LDA run on cubic strontium dichloride finished: lattice constant a = 6.801 Å; vs measured: a = 6.977 Å (fluorite type)
r²SCANh run on half-Heusler LuPtBi (space group F-43m, no. 216) finished: lattice constant a = 6.608 Å; vs measured: a = 6.578 Å (single crystal, X-ray diffraction)
HSE06 run on ThCr2Si2-type BaPd2As2 finished: lattice constant a = 4.505 Å, lattice constant c = 10.305 Å; vs measured: a = 4.486, c = 10.315 Å (high-temperature form, ThCr2Si2 type)
revPBE run on rock-salt magnesium monosulfide (space group Fm-3m, no. 225) finished: lattice constant a = 5.270 Å; vs measured: a = 5.2 Å (cubic, 298 K)
vdW-DF3-opt2 run on BiO(IO3) (bismuthyl iodate) (space group Pca2_1, no. 29) finished: lattice constant a = 5.636 Å, lattice constant b = 11.042 Å, lattice constant c = 5.716 Å; vs measured: a = 5.658, b = 11.039, c = 5.748 Å (296 K, diffraction, on the paper's own axes)
vdW-DF3-opt2 run on PrLuSe3 (space group Cmcm, no. 63) finished: lattice constant a = 4.018 Å, lattice constant b = 13.001 Å, lattice constant c = 9.923 Å; vs measured: a = 4.005, b = 12.996, c = 9.865 Å (193 K, diffraction, on the paper's own axes)
LDA run on Ni3(BO3)2 (trinickel diborate) (space group Pnnm, no. 58) finished: lattice constant a = 4.361 Å, lattice constant b = 5.289 Å, lattice constant c = 8.116 Å; vs measured: a = 4.459, b = 5.396, c = 8.297 Å (diffraction, on the paper's own axes)
HSE06 run on orthorhombic potassium cyanide (space group Pmmn, no. 59) finished: lattice constant a = 4.236 Å, lattice constant b = 6.180 Å, lattice constant c = 5.306 Å; vs measured: a = 4.192 Å (5 K, neutron powder diffraction, on the paper's own axes)
B3LYP run on AlB2-type chromium diboride finished: lattice constant a = 2.989 Å, lattice constant c = 3.146 Å; vs measured: a = 2.969, c = 3.066 Å (θ, AlB2 type)
PBE0 run on spinel ZnCr2Se4 finished: lattice constant a = 10.542 Å; vs measured: a = 10.443 Å (cubic)
PBE+D3 run on low-temperature germanium disulphide (space group Fdd2, no. 43) finished: lattice constant a = 11.787 Å, lattice constant b = 22.532 Å, lattice constant c = 6.832 Å; vs measured: a = 11.66, b = 22.34, c = 6.86 Å (diffraction, on the paper's own axes)
r²SCAN+D4 run on Na2B8O13 (sodium octaborate) (space group P2_1/c, no. 14) finished: lattice constant a = 8.315 Å, lattice constant b = 17.704 Å, lattice constant c = 6.472 Å, cell angle β = 98.37 degrees
RPBE run on P2Se5 (diphosphorus pentaselenide) (space group P2_1/c, no. 14) (remark: it relaxed far from the starting structure) finished: lattice constant a = 8.129 Å, lattice constant b = 26.357 Å, lattice constant c = 7.591 Å, cell angle β = 115.94 degrees
revPBE run on Mo2BC (molybdenum boron carbide) (space group Cmcm, no. 63) finished: lattice constant a = 3.115 Å, lattice constant b = 17.537 Å, lattice constant c = 3.079 Å
HSE06+D3 run on C15 ZrFe2 (space group Fd-3m) finished: lattice constant a = 7.120 Å; vs measured: a = 7.064 Å (polycrystal, X-ray diffraction at room temperature)
revTPSS run on orthorhombic heptachromium tricarbide finished: lattice constant a = 4.456 Å, lattice constant b = 6.867 Å, lattice constant c = 11.977 Å; vs measured: a = 4.526, b = 7.01, c = 12.142 Å (diffraction, on the paper's own axes)
PBE run on wurtzstannite copper cadmium germanium sulfide finished: lattice constant a = 7.769 Å, lattice constant b = 6.613 Å, lattice constant c = 6.350 Å; vs measured: a = 7.702, b = 6.549, c = 6.293 Å (orthorhombic wurtzite-like, diffraction, on the paper's own axes)
LDA run on Rh2TiSn (space group I4/mmm, no. 139) finished: lattice constant a = 4.048 Å, lattice constant c = 7.268 Å
vdW-DF2 run on A15 Cr3Ga (space group Pm-3n) finished: lattice constant a = 4.679 Å; vs measured: a = 4.652 Å
revPBE run on α-dilithium oxide finished: lattice constant a = 4.685 Å; vs measured: a = 4.619 Å (antifluorite)
B3LYP run on Pt2Si (diplatinum silicide) (space group I4/mmm, no. 139) finished: lattice constant a = 4.000 Å, lattice constant c = 6.003 Å; vs measured: a = 3.933, c = 5.91 Å
vdW-DF2 run on perovskite KCuF3 (space group I4/mcm) finished: lattice constant a = 5.993 Å, lattice constant c = 8.047 Å; vs measured: a = 5.855, c = 7.85 Å (tetragonal distorted perovskite, 298 K, larger tetragonal cell, X-ray powder diffraction)
HSE06 run on Rh2Si (space group Pnma, no. 62) finished: lattice constant a = 5.362 Å, lattice constant b = 3.921 Å, lattice constant c = 7.377 Å; vs measured: a = 5.41, b = 3.93, c = 7.38 Å (X-ray diffraction, on the paper's own axes)
LAK run on ZrGeO4 (zirconium orthogermanate) (space group I4_1/a, no. 88) finished: lattice constant a = 4.909 Å, lattice constant c = 10.730 Å; vs measured: a = 4.866, c = 10.55 Å